Computed values

beta-PrZnPO in R-3m / r2SCAN / shear modulus G 56 GPa / modulus of elasticity 141 GPa
Pd5Au7 in C2/m / r2SCAN / density 16.14 g/cc / crystal binding energy relative to isolated atoms 3.82 eV per atom / density of states at the Fermi level 0.257 per eV per atom
HfO2 in Pbcn / r2SCAN / heat of formation -3.77 eV per atom; vs measured: HfO2 (P21/c): formation enthalpy = -1145 kJ/mol (298 K, Barin thermochemical tables)
Li3TlF6 in R3, gap: G0W0 / the Bethe-Salpeter equation (on r2SCAN's bands, from G0W0's gap) / calculated first bright exciton energy (based on the G0W0 gap) 5.56 eV
Cu2HgSiTe4 in Pc, temperature: 300 / Boltzmann equation in PET-MAD, on a structure that the potential relaxed and DFT didn't / proportion of lattice thermal conductivity due to interband phonon tunnelling at 300 K (Boltzmann transport, machine-learned interatomic potential) 4.61 % / 4-phonon scattering normalised by total scattering for heat-transporting modes at 300 K (phonon Boltzmann equation, MLFF) 15.4 % / phonon MFP at 50% of cumulative κ_L at 300 K from the Boltzmann transport equation with an MLIP 86.2 nm / lattice thermal conductivity along the a axis at 300 K from the Boltzmann transport equation with a machine learning interatomic potential 1.83 W m⁻¹ K⁻¹ / bb component of the lattice thermal conductivity tensor at 300 K (BTE with MLIP force constants) 1.59 W m⁻¹ K⁻¹ / c-axis lattice thermal conductivity at 300 K from the Boltzmann transport equation with a machine-learned potential 1.85 W m⁻¹ K⁻¹
Mg3Sn6As8 in P4332 / r2SCAN+rVV10 / bulk modulus K 39 GPa
YAl3O6 in C2/m, temperature: 300, grain: 20 / Boltzmann equation in r2SCAN / BTE-calculated mean phonon thermal conductivity κ_ph at 300 K using the r²SCAN functional 15.60 W m⁻¹ K⁻¹ / 300 K lattice thermal conductivity (LTC) in the lowest-κ direction from r2SCAN Boltzmann transport calculations 13.95 W m⁻¹ K⁻¹ / κ_ph anisotropy ratio (max/min, 300 K, r2SCAN-BTE) 1.20 / mean fractional phonon linewidth at T = 300 K from r²SCAN Boltzmann transport calculations 1.22 % / Wigner coherence term as a fraction of the total lattice thermal conductivity at 300 K (r2SCAN, Boltzmann transport) 3.37 % / isotropically averaged lattice contribution to the thermal conductivity for a crystallite size of 20 nm at 300 K (DFT, r2SCAN) 7.2 W m⁻¹ K⁻¹
YbTe in Fm-3m / r2SCAN+rVV10 / heat of formation -1.84 eV per atom
BaSr3Mn4O12 in P-3m1 / r2SCAN+U / shear modulus G 84 GPa / modulus of elasticity 210 GPa
wurtzite BeSe / r2SCAN / shear modulus G 56 GPa / modulus of elasticity 136 GPa
Sc2S3 in C2/m / r2SCAN / shear modulus G 39 GPa / modulus of elasticity 97 GPa
Mn4B6O13 in I-43m, (100) surface plane / r2SCAN+U / γ_surf 1.71 J m⁻²